Simulation summary

rhombohedral PbMgF6 (space group R-3) was studied in r²SCAN, where its mass of the electrons' large polaron equals 2.376 mₑ, its Fröhlich coupling α of the electrons equals 4.28, its binding of the electrons' large polaron equals 213.0 meV, its mean energy of the longitudinal polar phonons equals 47 meV, its electronic permittivity behind the polarons equals 2.30 and its static permittivity behind the polarons equals 5.9.

Within r²SCAN, rhombohedral Na3TlF6 (space group R3) is found to have a static dielectric constant of 5.2.

Within r²SCAN, monoclinic Th2Si(P2O7)3 (space group P21/m) (spin-unpolarized) is found to have a volume of 14.4 Å³/atom.

Within HSE06, rhombohedral Cu3NbTeSe3 (space group R3m) is found to have a calculated band gap of 1.92 eV.

Ti6Si2B (space group P-62m) was studied in r²SCAN+rVV10, where its width of the hyperbolic range of photon energy equals 0.00 eV, its chroma C* equals 13, its lightness L* equals 74, its redness a* equals 12, its yellowness b* equals 5 and its least plasma energy over polarisations equals 1.86 eV.

Within TASK, monoclinic Cd(SCN)2 (space group P21/c) is found to have a calculated band gap of 4.37 eV.

Within r²SCAN, orthorhombic Li3GaGeO5 (space group Pna21) is found to have a volume of 10.6 Å³/atom.

trigonal BaCd2P2 (space group P-3m1) was studied in DD-r²SCANH with spin-orbit coupling, where its excess of the least direct gap over the band gap by DD-r2SCANH equals 0.08 eV.

Within r²SCAN, Pt4B3 (space group P-3m1) is found to have a net magnetic moment of 0.00 μB/atom.

InSiHS (space group Pmn21) was studied in DD-RSH-CAM with spin-orbit coupling, where its calculated excess of the least direct gap over the band gap by DD-RSH-CAM equals 0.00 eV.

Within r²SCAN, orthorhombic Li2CaSiO4 (space group Pmc21) (remark: without LO-TO splitting) is found to have a highest zone-center phonon frequency of 968 cm-1.

LiPd2H2 (space group I4/mmm) was studied in r²SCAN, where its density equals 7.57 g/cm³, its energy above competing phases equals 38 meV/atom and its states at Fermi level equals 0.17 per eV per atom.

orthorhombic La2(CN2)NCl (space group Cmmm) was studied in HSE06, where its calculated band gap equals 2.74 eV.

Within r²SCAN, tetragonal LaPt2Zn2H (space group I4/mmm) is found to have a formation energy of -0.69 eV/atom.

Within linear response in PBEsol, β1-NiZn (space group P4/mmm) is found to have an electron-phonon coupling λ of 0.12.

Within r²SCAN, cubic K2PtBr6 (space group Fm-3m) is found to have a volume of 31.1 Å³/atom. As measured, it has a volume of 30.80 Å³/atom (diffraction).